First-principles data

compound, symmetry, case, functional, remark, result, experiment
tetragonal BaO2, -, "(110) slab, 8.0 Å slab", r²SCAN, -, surface energy 0.5 J/m², -
Cd4S2SeTe, "Cm, monoclinic", -, Stillinger-Weber (force field), -, cell volume per atom 28 Å3/atom, -
CsRbCl2, P4/mmm, "(110) surface, 6.7 Å film", HSE06@PBE, -, calculated lowest direct bandgap 5.773 eV, -
Zr3Ge3N8, "C2, monoclinic", -, GGA-PBE, -, electron effective mass 0.75 m0, -
ThCr2Si2-type Ir2YSi2, -, -, LDA, -, cell volume per atom 16 Å3/atom, "Ir2YSi2 (P4/nmm): volume 16.12 Å³/atom (293 K, diffraction)"
NiCoSi4, "R-3m, rhombohedral", "(11-20) slab, 3.8 Å slab", GGA-PBE, -, E_vac − EF 4.6 eV, -
GeBiSbSe4, -, "As on the Se site (next to 3 Bi and 3 Sb) in a sheet, substitution level 1/16", GGA-PBE, "doubtful: the moment doesn't fit the electron count, so bands are partly filled on this k-mesh", cell spin magnetic moment 0.588 Bohr magnetons; maximum atom-resolved spin moment 0.061 Bohr magnetons, -
PbF4, "I4/mmm, tetragonal", "neutral Pb-site vacancy, supercell size: 25 atoms, chemical potential limit: Pb-rich", LDA, doubtful: it includes the strain energy of another functional's geometry, ΔEf 12.9 eV, -
LaNaO2, "R-3m, rhombohedral", -, HSE06@PBE, -, calculated electronic band gap 5.5 eV, -
α-AlLiO2, -, "(11-20) slab, 4.2 Å slab", GGA-PBEsol, -, calculated electronic band gap 2.5 eV, -
SnGe2SiO8, "Imm2, orthorhombic", "Al on the Ge site (site 1 of 2), substitution level 1/6", BLYP+D3(BJ), doubtful: it includes the strain energy of another functional's geometry, substitutional energy -3.5 eV, -
GaInNSb, "R3m, rhombohedral", -, LDA, -, cell volume per atom 21 Å3/atom, -
AlTlPAs, "P3m1, trigonal", "(11-20) slab, 4.1 Å slab", optB88-vdW, doubtful: it includes the strain energy of another functional's geometry, surface energy 0.5 J/m², -
ThCr2Si2-type Ir2CeSi2, -, "(100) slab, 8.1 Å slab", GGA-PBEsol, -, surface energy 2.1 J/m², -
VMoS2Se2, "P3m1, trigonal", "neutral interstitial H atom, vs. pure elements, 24 atoms/cell", LDA, doubtful: it includes the strain energy of another functional's geometry, ΔEf -0.6 eV, -
In2CO, R3m, "(11-20) surface, 3.7 Å film", WC, doubtful: it includes the strain energy of another functional's geometry, surface energy 0.9 J/m², -
Cs2PtCl5F, I4mm, -, PET-MAD-S 1.6 (machine-learned potential), -, Hill shear modulus 7.36 GPa; E_Hill 18.36 GPa; Γ-point frequency of the computational cell's topmost phonon branch 505.1 cm⁻¹; mixing enthalpy with respect to Fm-3m Cs2PtF6 and Fm-3m Cs2PtCl6 17.03 meV atom⁻¹; Poisson's ratio (Hill) 0.247; polycrystalline longitudinal sound velocity 2.307 km s⁻¹, -
Ta2O5, "Cmmm, orthorhombic", -, GGA-PBEsol, doubtful: it includes the strain energy of another functional's geometry, heat of formation -2.9 eV per atom, "Ta2O5 (phase not stated): formation enthalpy -2040 kJ/mol, or -3.02 eV/atom (298 K)"
hexagonal CdSe, -, "(10-10) slab, 15.2 Å slab", MS2, -, E_vac − E_VBM 5.8 eV, CdSe (P63mc): ionisation energy 6.65 eV
GaIn2AlN4, "P-42m, tetragonal", -, GGA-PBEsol, -, Hill shear modulus 75.95 GPa; E_Hill 197.1 GPa; mixing enthalpy with respect to P-43m AlIn3N4 and P-43m AlGa3N4 28.30 meV atom⁻¹; Poisson's ratio (Hill) 0.298; Vickers hardness (empirical model) 11.47 GPa; polycrystalline longitudinal sound velocity 6.581 km s⁻¹, -
Re3MoS3Se2Te3, Cm, -, GGA-PBE, doubtful: it includes the strain energy of another functional's geometry, heat of formation -0.2 eV per atom, -
O'3-NaNiO2, C2/m, "(100) surface, 5.0 Å film", r²SCAN, -, E_vac − E_VBM 6.4 eV, -
AuPd, "Pm-3m, cubic", "(110) slab, 11.4 Å slab", LDA, doubtful, electronic density of states near the Fermi level (within about 0.2 eV) 0.731 states/eV per atom, -
AlScInLuO6, "R3, rhombohedral", -, GGA-PBEsol, -, static εr 15, -
VTiHf2O8, "Pm, monoclinic", "In on the Hf site (site 1 of 2), substitution level 1/4", GGA-PBE, -, "lattice constant a 6.113 Å; b 3.824 Å; lattice constant c 9.520 Å; doped-site bond distance d_avg, averaged over the 5 nearest neighbours 2.121 Å; change in cell volume per atom -0.325 %", -
Cu2O, "Pn-3m, cubic", "neutral O self-interstitial, simulation box of 24 atoms", GGA-PBE, -, calculated HOMO-LUMO energy gap ΔEHL 0.000 eV, -
CuPt-ordered In2AsSb, "R3m, rhombohedral", -, MACE-MPA-0 (machine-learned potential), -, cell volume per atom 33 Å3/atom, -
In2Ag9Au, "P4/mmm, tetragonal", "neutral In-on-Ag antisite (site 2 of 4), vs. pure elements, 24 atoms/cell", r²SCAN, -, ΔEf 0.2 eV, -
HfZrSi2O8, Pm, -, r2SCAN+D3(BJ), doubtful, hole conductivity effective mass (directional harmonic mean) 3.791 m0, -
VNbO5, "Cc, monoclinic", "N on the O site (site 3 of 5), 5% N-doped", PBE+U, -, cell spin magnetic moment 1 Bohr magnetons; maximum atom-resolved spin moment 0.664 Bohr magnetons, -
AlGa2P3, "P3m1, trigonal", -, PET-OMat-S (machine-learned potential), -, cell volume per atom 21 Å3/atom, -
Hf2SeS3, -, sheet, optB88-vdW, doubtful: it includes the strain energy of another functional's geometry, E_mix (reference: HfS2 and HfSe2 sheets of the same type) 0.642 meV atom⁻¹, -